First-principles data

BiSb3Te6 (Cm), substitutional Si impurity at the Sb site (site 3 of 3), 1/9 substitution; PBE0; calculated electronic gap between occupied and empty levels 0.000 eV
AgCu3O2 (R-3m); PBE (remark: doubtful); cell parameter a 5.710 angstrom; lattice parameter c 9.354 angstrom
Ta2HfSi6(001) surface (C222), film 19.9 angstroms in thickness; PBEsol; E_vac − E_F 4.23 eV
fergusonite YNbO4(010) surface (C2/c), film 10.9 angstroms in thickness; PBE; ionisation energy 7.05 eV
Ti2NbVO8 (P1), neutral H interstitial, 36-atom cell, from the pure elements; LDA; formation enthalpy 0.25 eV
MgZnSiO4 (Imma), substitutional Al impurity at the Si site, 1/8 substitution; PBEsol; calculated largest spacing between adjacent energy levels near the Fermi level 2.915 eV; calculated electronic gap between occupied and empty levels 0.000 eV
HfZr2TiO8 (Pm), neutral Ti-on-Zr antisite (4-fold site), 24-atom cell, from the pure elements; PBEsol (remark: doubtful: it includes the strain energy of another functional's geometry); formation enthalpy 1.50 eV
zincblende InBi(110) surface, film 14.2 angstroms in thickness; PBEsol; E_vac − E_F 4.14 eV
L10 NiFe, substitutional Mn impurity at the Fe site, 1/16 substitution; r2SCAN; average DOS within approximately ±0.4 eV of the Fermi level 0.570 states/eV per atom; spin polarization near E_F -54.42 %; total magnetization of the cell 55.98 μB; highest spin moment of any atom 3.337 μB
L12-ordered Fe3Pt(111) surface, film 4.3 angstroms in thickness; PBE; magnetic moment per atom 2.37 μB per atom
CaMgRb2F6 (Fm-3m); PBE; Debye temperature from elastic constants 391.7 K
Sb2Se3 (Pnma), sheet, 3 layers; PBE+D3(BJ); cleavage energy 0.56 J m-2
SrI2(100) surface (Pnma), film 6.3 angstroms in thickness; PET-OMAD-S (machine-learned potential); specific surface energy 0.07 J m-2
ordered W0.75Mo0.25Te0.75Se1.25 (Pm); PBE+D3(BJ); ρ_calc 8.967 g cm⁻³; average nearest-neighbor distance ⟨d_NN⟩ 2.598 angstrom; cell parameter a 6.084 angstrom; cell parameter along the b axis 3.340 angstrom; lattice parameter c 13.01 angstrom; average distance between Te and its 3 nearest neighbours 2.779 angstrom
ZrWTi2C4(11-20) surface (R-3m), film 6.2 angstroms in thickness; PET-OMat-S (machine-learned potential); specific surface energy 2.88 J m-2
RuNi3Si8 (Cmmm); r2SCAN; average DOS within approximately ±0.4 eV of the Fermi level 0.223 states/eV per atom
Hg3Li(0001) surface (P63/mmc), film 9.6 angstroms in thickness; PBEsol (remark: doubtful: it includes the strain energy of another functional's geometry); specific surface energy 0.62 J m-2
BaGa5 (P6/mmm); SevenNet-0 (machine-learned potential); K_0 39 GPa
ordered Sn0.5Ge0.5Se2 (P2/m), free-standing 2D crystal, 4-layer; LDA; average DOS within approximately ±0.2 eV of the Fermi level 0.145 states/eV per atom
Cu; revPBE; VRH Poisson's ratio 0.348; isotropic aggregate V_P 4.642 km/s; polycrystalline shear wave velocity 2.244 km/s; Debye temperature from elastic constants 325.7 K; vs measured: Poisson's ratio = 0.34 (polycrystal, 295 K), longitudinal speed of sound = 4.76 km/s (polycrystal, 295 K), transverse speed of sound = 2.33 km/s (annealed), Debye temperature = 343 K (low-temperature value)
ordered W0.5Mo0.5N(11-20) surface (P3m1), film 8.7 angstroms in thickness; PBE; E_vac − E_F 3.95 eV
ZnTe, (10-10) film, about 11 Å thick, with O for the outermost Te; PBEsol; calculated E_g^dir 0.622 eV
LuNbS6 (Pm), free-standing 2D crystal, 1-layer; SevenNet-l3i5+D3(BJ) (machine-learned potential); cleavage energy 0.42 J m-2
BiSbS3, neutral Sb vacancy in a sheet, 20-atom host supercell; AM05 (remark: doubtful); E_vac − E_F 5.92 eV
Sb2Se2Te, neutral Se vacancy in a sheet, 35-atom host supercell; LDA; EA 4.83 eV
PtCuAl4 (I422), neutral Cu antisite on the Al site, 24-atom cell, chemical potentials of the pure elements; PBEsol (remark: doubtful: it includes the strain energy of another functional's geometry); formation enthalpy 0.76 eV
MnFePdNi(110) surface (P4mm), film 5.7 angstroms in thickness; SevenNet-0 (machine-learned potential); specific surface energy 1.27 J m-2
PdNiGeSi(100) surface (Pmn21), film 5.2 angstroms in thickness; r2SCAN; average DOS within approximately ±0.2 eV of the Fermi level 0.404 states/eV per atom
Mn2FeSn (Ama2), (100) surface, 4.2 Å film; PBEsol; specific surface energy 1.66 J m-2
ordered Ga0.5Al0.5N (C222), (110) biaxial strain ε = -0.5% (a {100} plane of the underlying cubic structure); HSE06@PBE; calculated largest spacing between adjacent energy levels near the Fermi level 3.975 eV; calculated electronic gap between occupied and empty levels 3.975 eV
BiTaN2S (P-6m2); r2SCAN; cell parameter a 3.589 angstrom; lattice parameter c 14.01 angstrom
TiNbSi4(110) surface (F222), film 6.2 angstroms in thickness; PBE; average DOS within approximately ±0.2 eV of the Fermi level 0.597 states/eV per atom